{"formula": "defect chalcopyrite CdGa2Se4", "sg": "I-4", "observed": "volume 25.28 Å³/atom (diffraction)", "xc": "LDA", "cell volume per atom [Å³ per atom]": 24.2}
{"formula": "elemental gallium", "sg": "Cmce", "case": "ε_[100] = -1%, uniaxial", "observed": "unstrained Ga (Cmce): electron–phonon coupling constant 0.4", "xc": "PBEsol", "electron-phonon mass enhancement parameter λ": 0.412, "electron mean free path at 300 K [nm]": 13.47}
{"formula": "NbW", "sg": "Pm-3m", "xc": "LDA", "cell volume per atom [Å³ per atom]": 16.2}
{"formula": "beryllium", "sg": "P6_3/mmc", "case": "pressure: 1.5 GPa", "observed": "Be (hcp, P63/mmc) at ambient pressure: bulk modulus 110 GPa (298 K, annealed)", "xc": "PBEsol", "K0 [GPa]": 129}
{"formula": "AlBNP", "sg": "P3m1", "case": "ε_[1-100] = -0.5%, uniaxial", "xc": "PBEsol", "lowest optical-branch frequency at the BZ center (negative for an imaginary mode) [cm^-1]": 178.1}
{"formula": "YBi2O4Cl", "sg": "P4/mmm", "observed": "volume 16.46 Å³/atom (diffraction)", "xc": "PET-MAD-S 1.6 (machine-learned potential)", "cell volume per atom [Å³ per atom]": 16.7}
{"formula": "HfTi3B8", "sg": "P6/mmm", "xc": "PBEsol", "D_calc [g/cm3]": 6.454, "mean nearest-neighbor separation [angstrom]": 1.955, "a-axis length [angstrom]": 6.096, "unit-cell parameter c [angstrom]": 3.267, "average distance from Ti to its 12 nearest neighbors [angstrom]": 2.394, "average distance from Hf to its 12 nearest neighbors [angstrom]": 2.421}
{"formula": "ZrWC", "sg": "P3m1", "xc": "PET-OMat-S (machine-learned potential)", "K0 [GPa]": 203}
{"formula": "hexagonal trilithium antimonide", "observed": "density 2.96 g/cm³ (hexagonal, calculated density), a = 4.71, c = 8.326 Å (α, Na3As type, high-temperature phase, above 923 K)", "xc": "PBEsol", "D_calc [g/cm3]": 3.071, "mean nearest-neighbor separation [angstrom]": 2.681, "a-axis length [angstrom]": 4.643, "unit-cell parameter c [angstrom]": 8.258, "mean first-shell distance at the Li site [angstrom]": 2.942}
{"formula": "MgTiSe3", "sg": "R-3", "xc": "PBEsol", "remark": "without LO-TO splitting", "highest phonon wavenumber at q = 0 (without LO–TO splitting) [cm^-1]": 300}
{"formula": "GaAlP2", "sg": "P-4m2", "xc": "PET-OMAD-S (machine-learned potential)", "direction-averaged lattice contribution to the thermal conductivity at 300 K [W m⁻¹ K⁻¹]": 35.22, "300 K lattice thermal conductivity (LTC) transverse to the c axis [W m⁻¹ K⁻¹]": 39.39, "κL along the c axis at 300 K [W m⁻¹ K⁻¹]": 26.88, "orientation-averaged phonon thermal conductivity at 300 K for isotopically pure material [W m⁻¹ K⁻¹]": 36.06}
{"formula": "Pt2Si", "sg": "I4/mmm", "case": "+1.12% shear strain between [100] and [001]", "xc": "SevenNet-l3i5 (machine-learned potential)", "remark": "doubtful: this method may have relaxed the cell to another structure than the given one", "lowest optical-branch frequency at the BZ center (negative for an imaginary mode) [cm^-1]": 126.5}